Computed values

formula  space group  case  theory  remark  result  experiment
RbAgTe  P2₁3, No. 198  -  vdW-DF-cx  -  calculated density 5.08 g/cm^3  -
Li₂SrNb₂O₇  I4/mmm, No. 139  -  a calculation of effective masses (r2SCAN on HSE06's structure, without spin-orbit coupling)  or more  electron effective mass in the heaviest direction 50 mₑ  -
cubic ReO₃  -  -  DFT-r2SCAN  -  heat of formation -1.76 eV/atom  formation enthalpy = -593.27 kJ/mol (298 K)
KZn₄Sb₃O₁₂  R3, No. 146  -  DFT-r2SCAN  -  magnetic moment 0.00 μB/atom  -
Li2HgIn  Fm-3m  -  linear response in PBEsol  -  electron-phonon mass enhancement parameter λ 0.63  -
Mg₂NiPdSb₂  R3m, No. 160  -  r2SCAN+rVV10  -  volume per atom 19.3 Å³/atom  -
LiHg₃  Fm3̄m, No. 225  -  DFT-r2SCAN  -  volume per atom 21.9 Å³/atom  -
RhF3  R-3c  -  DFT-r2SCAN  -  volume per atom 11.7 Å³/atom  volume = 11.64 Å³/atom (diffraction)
CsSiPTe  P21/c  -  r2SCAN+rVV10  -  heat of formation -0.55 eV/atom  -
BaCu₆P₂  P4/mmm, No. 123  -  DFT-PBEsol  -  direction-averaged CLTE (PBEsol, full QHA, T = 300 K) 18.5 10⁻⁶/K; magnitude ratio of negative to positive mode contributions to the CTE at 300 K (PBEsol) 0.0 %  -
YBO₂Se  Cmc2₁, No. 36  -  DFT-HSE06  -  calculated direct band gap 3.84 eV  -
Y₂In  P6₃/mmc, No. 194  -  DFT-r2SCAN  -  volume-normalized absorption cross-section of a small spherical particle in water, averaged over λ = 700–1350 nm 5.6 μm² per μm³; volume-normalized absorption cross-section of a small spherical particle in water, averaged over λ = 400–700 nm 18.4 μm² per μm³  -
TlIn(BO₃)₂  R3̄, No. 148  -  r2SCAN, averaged at 300 K  -  average effective mass of holes 1.64 mₑ  -
BaIrGe₃  I4mm, No. 107  -  phonons alone in r2SCAN, at 300 K  -  r2SCAN electron mean free path at 300 K 8.3 nm  -
KMgBO3  C2/m  -  DFT-r2SCAN  -  clamped-ion dielectric permittivity ε(∞) 2.31  -
MgGaAl  Pnma, No. 62  wavelength: 633, thickness: 10  PBE, for the best-conducting or the mean polarisation  -  lowest plasmon energy (best-conducting or mean polarization) 13.37 eV  -
hexagonal Mg₃BN₃  -  -  r2SCAN, of the electrons alone, at long wavelengths  -  index of refraction (n) 1.958; optical birefringence 0.222  -
Li₅Tl₂  R3̄m, No. 166  -  DFT-r2SCAN  -  heat of formation -0.27 eV/atom  -
Li₃Pa₇P₆S₁₀  P1, No. 1  -  r2SCAN+rVV10  -  heat of formation -1.45 eV/atom  -
SrMgF₄  Cmc2₁, No. 36  -  DFT-r2SCAN  -  ε_elec from r2SCAN 2.09  -
Li4CaSeS2  R-3m  temperature: 300, bands: hse06, carriers: holes, doping: 19  phonons at Γ and the response to a field (r2SCAN)  -  low-frequency dielectric constant used as input to AMSET 8.5; effective polar optical phonon energy 47 meV  -
Li₄Rh₇P₆  Im3̄m, No. 229  -  a learned potential, at 300 K with vibrations, on a structure that the potential relaxed and DFT didn't  -  finite-temperature volume V at 300 K (MLIP, vibrations included) 13.45 Å³/atom  -
Y₇Sc₂Rh₃Cu₃  R3, No. 146  -  DFT-r2SCAN  -  calculated density 5.89 g/cm^3; cohesive energy (E_coh) 4.81 eV/atom; DOS at the Fermi level 1.022 per eV per atom  -
CaGa₂GeO₆  P2₁/c, No. 14  -  DFT-r2SCAN  -  ε_elec from r2SCAN 3.53  -